Q: What does HSE06@PBE give for InAl₅Sb₆ in Pm (+1% (001) biaxial strain)?
A: The calculated smallest direct gap is 1.629 eV.

Q: What does B3PW91 give for NiZnSi6N6 in Fm-3m?
A: The calculated smallest direct gap is 1.831 eV.

Task: estimate the HISS result for HgMg3Se3Te in P3m1.
Answer: calculated smallest direct gap 1.587 eV

Task: estimate the mBJ result for BaCa₃Mg₄P₄H₄ in I4mm.
Answer: calculated smallest direct gap 1.993 eV

Q: What does r²SCANh give for wurtzite ZnO in P63mc?
A: The calculated smallest direct gap is 2.102 eV.
Experimentally, it has a band gap of 3.37 eV (wurtzite).

Q: What does r²SCAN+rVV10 give for BeMg₃S₂Se₂ in R3m?
A: The calculated smallest direct gap is 3.127 eV.

Task: estimate the rev-vdW-DF2 result for TiW2S8 in P-3m1 (on the lattice of HfW2S8).
Answer: calculated smallest direct gap 0.331 eV

Task: estimate the r²SCAN+D3(BJ) result for S₂As₂O₉ in P2₁/c (pressurized to 2 GPa).
Answer: calculated smallest direct gap 5.007 eV

Task: estimate the WC result for 3R-AgInO₂ (-3% (11-20) biaxial strain).
Answer: calculated smallest direct gap 1.188 eV
Experimentally, unstrained AgInO2 (3-layer polytype, R-3m) has a smallest direct gap of 3.0 eV (powder, diffuse reflectance).

Q: What does r²SCAN+D3(BJ) give for C₆Cl₃F₃ in C2/c?
A: The calculated smallest direct gap is 3.972 eV.

Task: estimate the LDA result for zinc-blende BeTe (uniaxial strain ε = -2.4% along [110]).
Answer: calculated smallest direct gap 3.275 eV
Experimentally, unstrained BeTe (zinc blende, F-43m) has a smallest direct gap of 4.1 eV (300 K, optical reflection).

Q: What does optB88-vdW give for SnSb₄Se₇ in P-3m1 (remark: doubtful: the gap is so narrow that the bands may be crossed or inverted)?
A: The calculated smallest direct gap is 0.056 eV.

Q: What does r²SCAN+rVV10 give for CSe2 in P42/mnm?
A: The calculated smallest direct gap is 2.385 eV.

Task: estimate the HSE06 result for Ba₂HgSbBi in Cmc2₁ (+0.75% (001) biaxial strain).
Answer: calculated smallest direct gap 0.258 eV

Q: What does GW (G0W0 from PBE) give for RbReO₄ in I4₁/a (+1% (100) biaxial strain)?
A: The calculated smallest direct gap is 7.234 eV.

Task: estimate the evGW0@r²SCAN result for C₁₆H₄Cl₄N₄ in P-1 (ε_biax = +1% in the (010) plane, all other strains zero).
Answer: calculated smallest direct gap 3.369 eV

Task: estimate the HSE06 result for Y₄PdPtN₄ in Cmmm (fixed La₄PdPtN₄ cell) (remark: doubtful).
Answer: calculated smallest direct gap 0.410 eV

Q: What does rVV10 give for C₂H₉N₄O₄P in Cc (pressurized to 2 GPa)?
A: The calculated smallest direct gap is 4.706 eV.

Q: What does HSE06 give for PbCdSTe in R3m (+3% biaxial strain in the (0001) plane, other dimensions held)?
A: The calculated smallest direct gap is 1.158 eV, the energy relative to the unstrained cell is 17.28 meV/atom and the mean in-plane stress, positive in tension is 3.318 GPa.

Q: What does TASK give for Pb₄CdS₃Se₂ in I4/mmm?
A: The calculated smallest direct gap is 1.647 eV.

Q: What does HSE06+D3(BJ) give for CH₃N₃O₂Se in P-1 (pressurized to 4 GPa)?
A: The calculated smallest direct gap is 5.007 eV.

Q: What does r²SCAN-L give for Sn₂BiAsSe₅ in Cmc2₁?
A: The calculated smallest direct gap is 0.589 eV.

Task: estimate the LDA+SOC result for Na3Ba3As2Bi in P-62m (at 4.5 GPa).
Answer: calculated smallest direct gap 0.443 eV

Task: estimate the HSE06 result for MgHg₂Zn₂Te₅ in Imm2.
Answer: calculated smallest direct gap 1.139 eV

Task: estimate the RS-DDH result for Sr₂Ca₂Sb₂S in I4/mmm (sheared by +6.75% between the [001] and [110] axes).
Answer: calculated smallest direct gap 1.655 eV

Q: What does HSE06 give for ScGaB₂O₆ in R-3?
A: The calculated smallest direct gap is 6.673 eV and the hole mass (harmonic mean over directions) is 2.020 m_e.

Task: estimate the r²SCANh result for AgGaP2Se6 in P-31c (-0.5% biaxial strain in the (0001) plane).
Answer: calculated smallest direct gap 1.601 eV
As measured, unstrained AgGaP2Se6 (α, orthorhombic, Pbca) has a band gap of 2.6 eV.

Q: What does GW (G0W0 from PBE) give for Ge2SSe in Pmn21?
A: The calculated smallest direct gap is 1.435 eV.
Measurements on Ge2SSe (alloy, Pnma) find a smallest direct gap of 1.38 eV (polarised absorption and photoreflectance).

Task: estimate the SCAN0 result for AgCu₂PSe₄ in I-42m.
Answer: calculated smallest direct gap 2.402 eV

Task: estimate the B3PW91 result for MgTe in F-43m.
Answer: calculated smallest direct gap 3.655 eV
Experiment gives it a band gap of 3.4 eV (zincblende, direct, low temperature).

Q: What does WC give for CdTe in P6₄22 (remark: doubtful: the gap is so narrow that the bands may be crossed or inverted)?
A: The calculated smallest direct gap is 0.131 eV.
As measured, CdTe (F-43m) has a band gap of 1.45 eV (bulk).

Q: What does DD-r²SCANH give for GeH₃Cl in Cmc2₁ (pressurized to 3 GPa)?
A: The calculated smallest direct gap is 7.404 eV.